Simulation summary

Compound & Symmetry & experiment & Theory & Result \\
\hline
BaF₃ & No. 11 & - & HSE & calculated smallest valence-to-conduction band separation at the same k-point 3.42 eV \\
CrZnCsSe₃ & No. 11 & - & HSE & calculated smallest valence-to-conduction band separation at the same k-point 1.75 eV \\
CaReO4 & Pbcn & - & HSE & calculated smallest valence-to-conduction band separation at the same k-point 1.63 eV \\
Ag₄BaS₃ & No. 63 & - & HSE & calculated smallest valence-to-conduction band separation at the same k-point 1.10 eV; calculated energy gap including spin-orbit interaction 1.09 eV \\
TaCuS₃ & No. 11 & TaCuS3 (Pnma): optical gap = 1.0 eV (roughly, at an unstated temperature, by diffuse reflectance, on a powder) & HSE & calculated smallest valence-to-conduction band separation at the same k-point 0.99 eV; calculated energy gap including spin-orbit interaction 0.85 eV; calculated lowest direct energy gap with spin–orbit effects 0.99 eV \\
C₁₀H₁₀N₂O₆ & No. 14 & - & HSE & calculated smallest valence-to-conduction band separation at the same k-point 2.58 eV; calculated energy gap including spin-orbit interaction 2.57 eV \\
NiCsAsO₄ & No. 148 & - & HSE & calculated smallest valence-to-conduction band separation at the same k-point 4.77 eV \\
GaPdZrLi & No. 216 & - & HSE & calculated smallest valence-to-conduction band separation at the same k-point 1.63 eV; calculated energy gap including spin-orbit interaction 1.10 eV \\
VKRb₂Cl₆ & No. 12 & - & HSE & calculated smallest valence-to-conduction band separation at the same k-point 3.14 eV \\
BaSbAsO₆ & No. 149 & - & HSE & calculated smallest valence-to-conduction band separation at the same k-point 5.12 eV; calculated energy gap including spin-orbit interaction 4.97 eV; calculated lowest direct energy gap with spin–orbit effects 5.10 eV \\
RhYO₃ & No. 63 & - & HSE & calculated smallest valence-to-conduction band separation at the same k-point 3.10 eV; calculated energy gap including spin-orbit interaction 3.04 eV \\
TiMnCsOF₅ & No. 74 & - & HSE & calculated smallest valence-to-conduction band separation at the same k-point 3.41 eV \\